Calculated properties

At the optB86b-vdW level, WSeS (tungsten sulfoselenide) (P-3m1) shows a net magnetization of 0.00 μB per atom.
According to r²SCAN, V2Cu3Sb4 (P63/mmc) has a ρ of 7.73 g/cm^3, an energy above the lowest-energy combination of other phases of 37 meV atom⁻¹, a cohesive energy per atom of 3.56 eV per atom and an electronic DOS g(EF) of 0.28 per eV per atom.
According to r²SCAN, UCoAl (P-62m) has a computed band gap Eg of 0.00 eV. Experimentally, UCoAl (P-62m) has a band gap of 0 eV (ZrNiAl type, a metal, no gap).
At the r²SCAN level, Ag₂Ga₂TeSe₃ (C2) shows a K0 of 54 GPa.
At the r²SCAN level, interstitial H in Zr7Pt10 (Cmce) shows an E_bind (single H interstitial) of -0.12 eV, a V(host + one H atom) − V(host) of 2.8 Å^3 and a Δμ_tot of the cell upon incorporation of a single H atom of 0.00 μB.
At the r²SCAN level, the (211) face of Y₃MgN (Pm-3m) shows a work function of 2.96 eV.
According to r²SCAN, ZrTa₃C₄ (Cmmm) has a net magnetization of 0.00 μB per atom.
According to r²SCAN, rutile-type iron(II) fluoride has a volume of 12.0 Å3/atom. When FeF2 (P42/mnm) is measured, the volume is 12.16 Å³/atom (diffraction).
According to r2SCAN+rVV10, NaSr₂AlP₃ (C2/m) has a formation enthalpy of -1.07 eV per atom.
According to an optimally tuned hybrid with spin-orbit coupling, Li₂BaSnTe₄ (I-42m) has a computed band gap Eg of 1.55 eV.
According to GGA-PBEsol, DyNi₂As₂ (I4/mmm) has a formation enthalpy of -0.82 eV per atom.
At the LDA level, the (10-11) surface of CaGa5 (P6/mmm) shows a surface energy σ of 0.62 J/m².
According to r2SCAN+rVV10, the (20-1) face of HfTa₂Te₆ (C2/m) has a surface energy σ of 0.19 J/m².
At the HSE06 with spin-orbit coupling where it matters, at 300 K level, zinc-blende BP (F-43m) shows a HSE06 density-of-states hole mass mdh of 0.91 m₀.
According to an independent-particle absorption spectrum (r2SCAN, shifted to HSE06's gap), GeSe₂ (germanium diselenide) (P4₂/nmc) (gap: HSE06, wavelength: 589, thickness: 500) has a computed blueshift of the optical absorption onset from the electronic band gap of 0.18 eV, an optical constant n at 589 nm of 2.98 and a refractive-index anisotropy at 589 nm of 0.366. When GeSe2 (phase not stated) is measured, the refractive index is 3.32 (at 589 nm, greatest principal value).
At the r²SCAN level, SrNi₁₀P₆ (Pnma) shows a computed band gap Eg of 0.00 eV.
According to r2SCAN+rVV10, CaSn₂As₂ (R-3m) has a volume of 25.9 Å3/atom.
At the r2SCAN+U, with HSE06's ε∞ level, LaMoO₄ (C2/c) shows an ω_max(Γ) with LO–TO splitting of 822 1/cm.
At the r²SCAN level, cubic Laves phase GdNi₂ shows a volume of 15.2 Å3/atom.
According to PBEsol against the same mixture relaxed again, Cu₃Nb₂O₈ (P-1) (compare: mixture) has an energy above the competing phase assemblage at the GGA-PBEsol level of 65 meV atom⁻¹.
At the r²SCAN level, Ti₃Zn₂O (P4₁32) shows a K0 of 150 GPa.
At the r²SCAN level, BePbP2 (I-42d) shows a ρ of 5.52 g/cm^3, an energy above the lowest-energy combination of other phases of 201 meV atom⁻¹ and a cohesive energy per atom of 3.45 eV per atom.
According to r2SCANh, Cu₁₂SbO₄(PO₄)₃ (P3m1) has a formation enthalpy of -1.15 eV per atom.
According to GGA-PBEsol, the (100) face of SrNi₄Sn₂ (I4/mcm) (spin polarization neglected) has a work function of 2.90 eV.